Computed values

When a 2D form of HfPtS₄ (P2/m, No. 10) (2 layers) is calculated with HSE06@PBE (remark: doubtful: the cells may differ in a second way, such as a distortion that only some of them made, so their differences needn't come from the stated change), the IP is 6.65 eV.
We ran MS2 on a (100)-oriented ordered In₀.₄Al₀.₆As surface (Imm2, No. 44) (4.1 Å film) (remark: doubtful: it includes the strain energy of another functional's geometry) and found that its surface energy is 0.61 J m⁻².
We ran PBE+D3(BJ) on a 2D form of ordered Zr₀.₅Ti₀.₅Se₂ (P2/m, No. 10) (3 layers) and found that its work function Φ is 5.36 eV.
We ran GGA-PBEsol on a (100)-oriented ordered Sn₀.₂₅Si₀.₇₅ surface (C2/m, No. 12) (6.6 Å film, hydrogen-capped) and found that its electron affinity χ is 3.62 eV.
When a (001)-oriented HfTa₂Ge₆ surface (C222, No. 21) (20.5 Å film) is calculated with r²SCAN, the density of states within about 0.2 eV of the Fermi energy is 0.435 states/eV per atom.
We ran GGA-PBE on a (101̄0)-oriented TiTaC₂ surface (R3̄m, No. 166) (4.5 Å film) (remark: doubtful: it includes the strain energy of another functional's geometry) and found that its surface energy is 4.17 J m⁻².
When γ''-Ni₃Nb (I4/mmm, No. 139) is calculated with GGA-PBEsol (remark: doubtful: it includes the strain energy of another functional's geometry), the enthalpy of formation is -0.29 eV/atom. In experiments on Ni3Nb (δ), the formation enthalpy is -130 kJ/mol, or -0.33 eV/atom.
When an O dopant on a N site (next to 3 Si) in ordered Ge₁.₅Si₁.₅N₄ (P6̄, No. 174) (1 in 16) is calculated with GGA-PBE, the ΔE_sub is 0.33 eV.
We ran r²SCAN on ordered Cd₀.₂₅Zn₀.₇₅Se₀.₅Te₀.₅ (Cmm2, No. 35) and found that its hole conductivity effective mass (directional harmonic mean) is 0.241 m_0.
When a (010)-oriented TiCoNi₂Si₂ surface (Pmc2₁, No. 26) (20.5 Å film) is calculated with DFT-LDA, the mean NN distance is 2.276 angstrom, the slab thickness d between the centres of the outermost atoms is 19.19 angstrom and the shortest interatomic contact is 2.138 angstrom.
When TiTaSi₄ (P2/c, No. 13) is calculated with GGA-PBEsol, the mean atomic volume is 14.1 Å3/atom.
When a Li dopant on a Cu site in CuAl₂SiN₄ (P6̄m2, No. 187) (1 in 4) is calculated with GGA-PBEsol, the length of lattice vector a is 3.159 angstrom, the lattice constant c is 9.050 angstrom, the mean dopant–neighbour distance over the 3 closest atoms is 1.827 angstrom and the per-atom volume change ΔV/V0 is -1.146 %.
When a neutral vacant N site (next to 1 Nb, 4 Ti and 1 Zr) in ZrTiNbN₃ (I4mm, No. 107) (under -1% of biaxial strain in the (001) plane, 30-atom cell) is calculated with GGA-PBE, the density of states within about 0.4 eV of the Fermi energy is 0.391 states/eV per atom.
When a (010)-oriented Sn₃SiGe₂C₆ surface (Cm, No. 8) (10.2 Å film) is calculated with GGA-PBE, the surface energy is 1.76 J m⁻².
We ran GGA-PBEsol on a neutral vacant Ru site in WRuN (P4/nmm, No. 129) (24-atom cell) and found that its density of states within about 0.4 eV of the Fermi energy is 0.671 states/eV per atom.
We ran SevenNet-0 (machine-learned potential) on HfO2 (P42/nmc) and found that its mean atomic volume is 11.3 Å3/atom. Experimentally, HfO2 (P21/c) has a volume of 11.53 Å³/atom (diffraction).
When a (100)-oriented Na₃HF₂ surface (C2/m, No. 12) (10.0 Å film) is calculated with PW91 (remark: doubtful: it includes the strain energy of another functional's geometry), the surface energy is 0.52 J m⁻².
When a neutral vacant Ga site (site 1 of 3) in ordered In₀.₅Ga₁.₅O₃ (Cm, No. 8) (30-atom cell, from the pure elements) is calculated with SevenNet-l3i5 (machine-learned potential), the defect formation enthalpy ΔHf is 8.66 eV.
When the (100) surface of TaTiRu2 (Pmma) (4.4 Å film) is calculated with DFT-LDA, the work function Φ is 4.65 eV.
We ran GGA-PBE on Cl substituting for S (site 6 of 6) in LiScS2 (P3m1) (1 in 18) (remark: doubtful: the moment doesn't fit the electron count, so bands are partly filled on this k-mesh) and found that its net μ_spin per cell is 0.759 μB and its largest on-site spin moment is 0.124 μB.
When a (010)-oriented InSb surface (Pmmn, No. 59) (17.5 Å film) is calculated with DFT-LDA, the surface energy is 0.47 J m⁻².
When a (100)-oriented ordered TaAs₀.₅P₀.₅ surface (Imm2, No. 44) (10.1 Å film) is calculated with optB86b-vdW (remark: doubtful: it includes the strain energy of another functional's geometry), the surface energy is 2.68 J m⁻².
When ZrTi2N3 (P-3m1) is calculated with optB88-vdW, the density of states within about 0.4 eV of the Fermi energy is 0.395 states/eV per atom.
We ran LAK on a (010) film of SrCl2 (about 13 Å thick) and found that its electron affinity χ is 2.36 eV.